Compound & Space group & Functional & Remark & Result & experiment \\
\hline
F$_6$LuRbYb & No. 107 & DFT (r2SCAN) & the magnetic order is undecided & largest atomic moment 0.15 μB; magnetisation 0.01 T; lead of parallel spins over the best other order 2 meV per magnetic atom & - \\
Cl$_4$Li$_2$V & No. 74 & DFT (r2SCAN) & - & density 2.46 g/cm³; energy above competing phases 3 meV/atom; cohesive energy 3.78 eV/atom & - \\
Fe$_4$Na$_3$O$_8$ & No. 81 & DFT (r2SCAN) & - & formation energy -1.67 eV per atom & - \\
IrRe & No. 123 & DFT (r2SCAN) & - & formation energy -0.16 eV per atom & - \\
B19 PtTi & No. 51 & DFT (PBE) & - & density 12.86 g/cm³; energy above competing phases -66 meV/atom; cohesive energy 6.34 eV/atom; states at Fermi level 1.00 per eV per atom & - \\
Ga$_3$Y$_2$ & No. 71 & DFT (PBE) & - & formation energy -0.60 eV per atom & - \\
Cl$_6$Ti$_2$V & No. 12 & r²SCAN+U+rVV10 & - & density 2.95 g/cm³; energy above competing phases 1 meV/atom & - \\
Hf$_3$In$_2$Lu$_2$O$_{12}$ & No. 1 & DFT (PBE) & - & theoretical band gap 3.16 eV & - \\
Rb3NiF7 & P4/mbm & DFT (r2SCAN) & - & energy to give off F2 3.20 eV per molecule; mass that the first step gives off as F2 4.2 % & - \\
Mn$_2$O$_5$Pb$_2$ & No. 62 & r²SCAN+U & - & volume 13.4 Å³ per atom & - \\
BiF$_4$K & No. 11 & hybrid DFT (HSE06) & - & theoretical least direct gap 6.52 eV & - \\
sodium thiochromite & No. 227 & r²SCAN+rVV10 & - & volume 17.3 Å³ per atom & NaCrS2 (R-3m): volume = 17.77 Å³/atom (300 K, diffraction) \\